DFT results

CdHgSSe in R3m, +2.4% uniaxial strain along [0001] | LDA (remark: without LO-TO splitting) | maximum zone-center phonon frequency (no LO-TO splitting): 257 cm^-1
scandium aluminate in P6_3/mmc, no. 194 | LDA (remark: without LO-TO splitting) | maximum zone-center phonon frequency (no LO-TO splitting): 802 cm^-1
RbO3Cl in R3m, no. 160 | PBE (remark: without LO-TO splitting) | maximum zone-center phonon frequency (no LO-TO splitting): 877 cm^-1
ZnSnO2 in P4mm | PBE+D3(BJ) (remark: without LO-TO splitting) | maximum zone-center phonon frequency (no LO-TO splitting): 518 cm^-1
ScGeSbTe4 in I-4m2, no. 119 | PET-OMat-S (machine-learned potential) (remark: without LO-TO splitting) | maximum zone-center phonon frequency (no LO-TO splitting): 178 cm^-1
SnPbSSe in Pmm2, no. 25, under biaxial strain of -1.5% in the (001) plane | PBE (remark: without LO-TO splitting) | maximum zone-center phonon frequency (no LO-TO splitting): 165 cm^-1
KSbSe2 in P2/c, no. 13, under biaxial strain of -1.5% in the (100) plane | PET-MAD-S 1.6 (machine-learned potential) (remark: without LO-TO splitting) | maximum zone-center phonon frequency (no LO-TO splitting): 219 cm^-1
2H-WSe2 in P63/mmc | PET-OMat-S+D3(BJ) (machine-learned potential) (remark: without LO-TO splitting) | maximum zone-center phonon frequency (no LO-TO splitting): 305 cm^-1; vs measured: highest zone-centre phonon = 310 cm⁻¹ (resonant Raman scattering)
Ag6O2ClI in P4/mmm, no. 123 | MACE-MPA-0 (machine-learned potential) (remark: without LO-TO splitting) | maximum zone-center phonon frequency (no LO-TO splitting): 373 cm^-1
cesium strontium bromide in Pm-3m, no. 221, same cell size and shape as CsCaBr3 | PBEsol (remark: without LO-TO splitting) | maximum zone-center phonon frequency (no LO-TO splitting): 235 cm^-1
Al2PAs in P-4m2 | RPBE (remark: without LO-TO splitting) | maximum zone-center phonon frequency (no LO-TO splitting): 397 cm^-1
Pt3Sn in Pm-3m, no. 221, same cell size and shape as VPt3 | PBEsol (remark: without LO-TO splitting) | maximum zone-center phonon frequency (no LO-TO splitting): 230 cm^-1
CaH2O2 in P-3m1, no. 164, under biaxial strain of +1.5% in the (0001) plane | PBE+D3(BJ) (remark: without LO-TO splitting) | maximum zone-center phonon frequency (no LO-TO splitting): 3717 cm^-1; vs measured: unstrained CaH2O2 (portlandite, P-3m1): highest zone-centre phonon = 3640 cm⁻¹ (powder, FTIR transmittance in KBr pellet)
cuprous sulfide in Pn-3m, no. 224 | WC (remark: without LO-TO splitting) | maximum zone-center phonon frequency (no LO-TO splitting): 458 cm^-1
rutile GeO2 in P42/mnm, at 6 GPa | vdW-DF-cx (remark: without LO-TO splitting) | maximum zone-center phonon frequency (no LO-TO splitting): 835 cm^-1; vs measured: GeO2 (rutile-type, P42/mnm) at ambient pressure: highest zone-centre phonon = 873 cm⁻¹ (300 K, micro-Raman spectroscopy)
PtCuNi in F-43m | r2SCAN (remark: without LO-TO splitting) | maximum zone-center phonon frequency (no LO-TO splitting): 255 cm^-1